Calculations on Ni₃CoGe₂Si₂ (space group Pm) ((001) plane strained biaxially by +1.2%) with DFT-PBEsol yield a unit-cell parameter a of 5.351 Å, a unit cell dimension b of 3.299 Å, a unit-cell parameter c of 5.663 Å, a ρ_calc of 7.250 g/cc, a ⟨d_NN⟩ of 2.296 Å and a shortest Ge–neighbor distance in the first coordination shell of 2.318 Å.

Calculations on Li₈HfO₆ (lithium hafnium oxide) (space group R-3) ((0001) plane strained biaxially by +1%) with GLLB-SC yield a m_e* of 0.67 m_0.

With EAM (force field), we obtain for intermetallic CoCuAl (space group P3m1) (remark: doubtful: it relaxed to a cell whose proportions differ from the given one's by over 8%) a Hill-averaged shear modulus G_H of 30.16 GPa, a Hill-averaged Young's modulus of 80.68 GPa, a C11 of 133.7 GPa, a C12 of 60.79 GPa, a C13 of 49.47 GPa and a C33 of 159.0 GPa.

With DFT-PBEsol, we obtain for NiSi2 (space group Fm-3m) (+5.4% shear strain between [001] and [110]) (remark: without LO-TO splitting) a maximum zone-center phonon frequency (no LO-TO splitting) of 348 cm-1.

With AM05, we obtain for intermetallic TaMn₃Zn₄ (space group Cmmm) ((100) plane strained biaxially by +1.5%) an electronic density of states near the Fermi level (within about 0.2 eV) of 0.640 states/eV per atom, a spin polarization near E_F of -19.84 % and a maximum site-projected spin moment of 2.956 Bohr magnetons.

With DFT-PBEsol, we obtain for KSnAs (potassium tin arsenide) (space group P6₃mc) a Hill-averaged shear modulus G_H of 16.97 GPa, a Hill-averaged Young's modulus of 42.26 GPa, a C11 of 57.21 GPa, a C12 of 18.84 GPa and a C13 of 15.30 GPa.

In the lab, Rh (Fm-3m) shows a shear modulus of 153 GPa, a Young's modulus of 380 GPa (fcc, 298 K, annealed), a C11 of 412.6 GPa (single crystal, 300 K) and a C12 of 194 GPa (fcc, 300 K). With DFT (LDA), we obtain for Rh (rhodium metal) an electronic density of states near the Fermi level (within about 0.2 eV) of 1.230 states/eV per atom, a mean Fermi speed of 6.378 10⁵ m/s, a Hill-averaged shear modulus G_H of 185.0 GPa, a Hill-averaged Young's modulus of 466.1 GPa, a C11 of 503.9 GPa and a C12 of 232.3 GPa.

With PET-MAD-S 1.6 (machine-learned potential), we obtain for BaSrTa₂O₆ (barium strontium tantalum oxide) (space group P4/mmm) (-0.8% uniaxial deformation along [100]) an E(ε) − E(0) of 0.993 meV per atom and an axial stress under uniaxial loading (tensile positive) of -2.976 GPa.

With rev-vdW-DF2, we obtain for Zr2HfN3 (space group P-3m1) a ΔE_f of -2.07 eV per atom.

Calculations on AlB₂N₃ (space group Cm) (-1% uniaxial deformation along [001]) with DFT-PBE yield a frequency of the lowest Γ-point optical mode (negative values denote imaginary frequencies) of 159.4 cm-1 and an orientationally averaged electronic relative permittivity ε_r,∞ of 4.825.

Calculations on In₂Ga₅AlN₈ (indium gallium aluminum nitride) (space group Cm) ((100) plane strained biaxially by +3%) with DFT-PBEsol yield a longest center-to-vertex distance in the N coordination polyhedron of 2.177 Å and an ε_⊥ (normal to the (100) plane) of -1.682 %.

Calculations on MgSc₂Se₄ (magnesium scandium selenide) (space group Fd-3m) (lattice parameters set to MgSc₂S₄ values) with rVV10 yield a hole eff. mass (directional harmonic avg.) of 0.363 m_0.

Calculations on HfNbO₄ (hafnium niobium oxide) (space group P2₁) with DFT-PBEsol yield a ρ_calc of 8.747 g/cc, a ⟨d_NN⟩ of 2.047 Å, a unit-cell parameter a of 4.938 Å, a unit cell dimension b of 4.986 Å, a unit-cell parameter c of 5.171 Å and a lattice angle β of the conventional cell of 90.06 deg.

Calculations on Sr₃Fe₂O₅ (strontium iron oxide) (space group Immm) (+1% biaxial strain in (001), no Poisson relaxation) with DFT (LDA) (remark: doubtful) yield a net magnetic moment μ of 0.51 μB/atom.

With PET-MAD-S 1.6 (machine-learned potential), we obtain for InAlGaP3 (space group Cm) a frequency of the lowest Γ-point optical mode (negative values denote imaginary frequencies) of 58.35 cm-1.

Calculations on CdF2 (space group P42/mnm) with DFT-PBEsol yield an energy relative to the P6222 phase of -240.5 meV per atom.

With rVV10, we obtain for Sn3BrI5 (space group P3m1) a hole eff. mass (directional harmonic avg.) of 0.795 m_0, a Hill-averaged shear modulus G_H of 7.27 GPa, a Hill-averaged Young's modulus of 19.12 GPa, a C11 of 28.40 GPa and a C12 of 12.66 GPa.

With DFT-PBEsol, we obtain for GeSi₃C₃Sn (space group P3m1) ((0001) plane strained biaxially by -1.5%) (remark: doubtful) an E(ε) − E(0) of 6.313 meV per atom.

With DFT-PBEsol, we obtain for La₄Pd₃O₁₀ (lanthanum palladium oxide) (space group I4/mmm) a ρ_calc of 7.665 g/cc, a ⟨d_NN⟩ of 2.139 Å, a unit-cell parameter a of 3.996 Å, a unit-cell parameter c of 28.08 Å and an average distance from the Pd site to its 6 nearest neighbors of 2.027 Å.

Calculations on rock-salt hafnium carbide with SCAN (remark: without LO-TO splitting) yield a maximum zone-center phonon frequency (no LO-TO splitting) of 421 cm-1.

Calculations on TaMo₂N₃ (tantalum molybdenum nitride) (space group C2/m) (at a pressure of 7.5 GPa) with DFT-PBE yield an electronic density of states near the Fermi level (within about 0.4 eV) of 0.583 states/eV per atom.

Calculations on BaPd₂P₂ (barium palladium phosphide) (space group I4/mmm) (I4/mmm before relaxation) with PW91 yield an electronic density of states near the Fermi level (within about 0.2 eV) of 0.398 states/eV per atom.

Calculations on TaNbMo₂P₄ (tantalum niobium molybdenum phosphide) (space group Imm2) with DFT-PBE yield a theoretical E_g of 0.00 eV.

With DFT (LDA), we obtain for Ti6CN5 (space group P2/m) (+1.12% shear strain between [010] and [100]) a theoretical E_g of 0.00 eV.